crystal, space group, system, method, remark, result, experiment
BeCdSSe, P3m1, -, DFT (PBEsol), -, elastic constant C13 42.44 GPa; elastic constant C33 160.7 GPa; elastic constant C44 23.42 GPa; Poisson's ratio (Hill average) 0.322; longitudinal speed of sound in a polycrystal 4.528 km/s; transverse speed of sound in a polycrystal 2.320 km/s, -
Al2HgTe4, I-4, -, PET-MAD-S 1.6 (machine-learned potential), -, bulk modulus 30 GPa, -
ordered Ta0.5Nb0.5C, P4/mmm, -, PET-MAD-S 1.6 (machine-learned potential), -, elastic constant C44 86.14 GPa; Poisson's ratio (Hill average) 0.260; longitudinal speed of sound in a polycrystal 6.121 km/s; transverse speed of sound in a polycrystal 3.485 km/s; elastic Debye temperature 515.4 K, -
MgZn2S3, I-4m2, -, DFT (PBEsol), -, density 3.427 g/cm³; mean distance to the nearest neighbour 2.347 Å; lattice constant a 3.849 Å; lattice constant c 16.43 Å; mean distance from the Mg site to its 4 nearest neighbours 2.426 Å, -
rock-salt SnTe, Fm-3m, at 3 GPa, DFT (PBEsol), -, bulk modulus 61 GPa, "SnTe (cubic, Fm-3m) at ambient pressure: bulk modulus = 43.5 GPa (300 K)"
C2SiTi, P3m1, +0.75% uniaxial strain along [11-20], DFT-LDA, "doubtful: the k-points may have missed a band edge, or a crossing of bands", hole mass (harmonic mean over directions) 0.365 m_e, -
Mg2SiO4 (magnesium orthosilicate), Fd-3m, "+2.4% uniaxial strain along [001], other dimensions held", PET-OMAD-S (machine-learned potential), -, "energy relative to the unstrained cell 4.974 meV/atom; uniaxial stress, positive in tension 6.785 GPa", -
CuPt-type In0.5Ga0.5P, -, -, DFT (PBEsol), -, hole mass (harmonic mean over directions) 0.159 m_e; shear modulus (Hill average) 39.84 GPa; Young's modulus (Hill average) 101.3 GPa; elastic constant C11 131.7 GPa; elastic constant C12 45.95 GPa, -
AgAl, P4/nmm, -, DFT (PBEsol), -, volume 16 Å³/atom, AgAl (R-3m): volume = 17.18 Å³/atom (diffraction)
tetragonal barium tungstate, -, -, DFT (PBEsol), -, density 6.481 g/cm³; mean distance to the nearest neighbour 1.948 Å; lattice constant a 5.614 Å; lattice constant c 12.53 Å; mean distance from Ba to its 8 nearest neighbours 2.732 Å, "density = 6.35 g/cm³ (tetragonal), a = 5.614, c = 12.715 Å (tetragonal)"
rock-salt YS, Fm-3m, +1.6% biaxial strain in the (001) plane, LDA (VWN), -, computed band gap 0.0 eV, "unstrained YS (Fm-3m): band gap = 0 eV (a metal, no gap)"
AlInO3, R3m, "-1.5% biaxial strain in the (0001) plane, other dimensions held", DFT (PBEsol), -, "energy relative to the unstrained cell 7.950 meV/atom; mean in-plane stress, positive in tension -7.468 GPa", -
CaF2-type nickel disilicide, -, -, DFT (PBE), -, "density of states within about 0.2 eV of the Fermi level 0.298 states/eV per atom; mean Fermi velocity 6.908 10⁵ m/s; Drude plasma energy (mean over directions) 5.691 eV; resistivity times mean free path, ρλ (mean over directions) 12.39 10⁻¹⁶ Ω m²", plasma energy = 4.6 eV
AlN3Sc2, I4/mmm, +4.5% uniaxial strain along [001], DFT-LDA, doubtful: the gap is so narrow that the bands may be inverted, hole mass (harmonic mean over directions) 0.318 m_e, -
rock-salt BaS, Fm-3m, -, DFT-LDA, -, mean electron mass 0.42 m_e, -
rock-salt NaBr, Fm-3m, at 0.5 GPa, DFT (PBEsol), -, volume 25 Å³/atom, "NaBr (Fm-3m) at ambient pressure: volume = 26.65 Å³/atom (305 K, diffraction)"